crystal, space group, system, expt., functional, result
CsP2O4N, Cm, -, -, r2SCAN, incompressibility 39 GPa
sodium lithium gallium telluride (NaLiGa2Te4), I-4, -, -, HSEsol, theoretical band gap Eg 2.46 eV
K2NiF4-type barium orthoplumbate, -, -, density = 7.34 g/cm³ (tetragonal), HSE06, theoretical minimum direct band gap 3.28 eV; density 7.37 g/cm^3; energy above the lowest-energy combination of other phases -25 meV/atom
chromium manganese boride (Cr3MnB2), Fdd2, -, -, r2SCAN, shear modulus G 195.3 GPa; Young's modulus E 457 GPa
Li2HfO3 (lithium hafnate), C2/c, -, -, r2SCAN, optical dielectric constant calculated with r2SCAN 3.72
zirconium boride (Zr3B4), Immm, -, -, r2SCAN, shear modulus G 169 GPa; Young's modulus E 394 GPa
PbSeO3, P21/m, -, band gap = 3.17 eV, PBE, theoretical minimum direct band gap 2.82 eV
CsH3, R3m, start: HSE06, -, G0W0 from HSE06, smallest direct quasiparticle gap from G0W0 on top of HSE06 5.87 eV; Eg^dir − Eg (HSE06+G0W0) 0.01 eV
AgRbCsIBr2, Pnma, -, -, HSEsol, ΔHf -1.40 eV per atom
intermetallic LuRu3Be2, P6/mmm, -, -, r2SCAN, total magnetic moment per atom 0.00 μ_B/atom
MgHf2Hg3, P4/mmm, -, -, r2SCAN, total magnetic moment per atom 0.00 μ_B/atom
ilmenite-type NiMnO3, R-3, -, "saturation moment per atom = 0.088 μB (298 K, room temperature, not ground state)", PBE, total magnetic moment per atom 0.20 μ_B/atom
Na2FeF6, P42/mnm, -, -, r2SCAN+U, density 3.01 g/cm^3
barium bismuth ruthenium oxide (Ba2BiRuO6), R-3, -, -, r2SCAN, total magnetic moment per atom 0.00 μ_B/atom
intermetallic RuGa2, I4/mmm, -, "RuGa2 (Fddd): formation enthalpy = -123 kJ/mol, or -0.425 eV per atom (give or take 0.017, by direct synthesis calorimetry)", r2SCAN, ΔHf -0.36 eV per atom
lithium lanthanum manganese oxide (LiLa2MnO6), P-1, -, -, r2SCAN, average volume per atom 11.3 Å³ per atom
CuAlSe2 (copper aluminum diselenide), Pmc21, -, "CuAlSe2 (chalcopyrite, I-42d): band gap = 2.7 eV (direct), density = 4.7 g/cm³", HSE06, theoretical minimum direct band gap 2.03 eV; density 4.70 g/cm^3; energy above the lowest-energy combination of other phases 12 meV/atom
cobalt germanide (Co7Ge), Cmmm, -, -, r2SCAN, ΔHf 0.00 eV per atom
In2SrAsP, P-3m1, -, -, PBE, density 5.00 g/cm^3; energy above the lowest-energy combination of other phases 5 meV/atom; energy of cohesion 3.15 eV per atom; D(EF) 0.002 per eV per atom
Ba4Al2O7, R-3m, -, -, PBE, average volume per atom 21.1 Å³ per atom
Cu4SiAs3P5, P-1, -, -, HSE06, average volume per atom 17.6 Å³ per atom
intermetallic CaRuRh, Cmcm, -, -, r2SCAN, max. atomic moment 0.25 Bohr magnetons; saturation magnetisation μ_0M_s 0.08 T; absolute spin polarisation at the Fermi level 10 %; energy gain of the FM state over the most stable alternative spin configuration 2 meV per magnetic atom
lithium manganese rhenium oxide (LiMnRe3O12), P1, -, -, r2SCAN+U, average volume per atom 21.3 Å³ per atom
intermetallic AuCd, I213, -, AuCd (Pm-3m): formation enthalpy = -37.8 kJ/mol, r2SCAN, ΔHf -0.15 eV per atom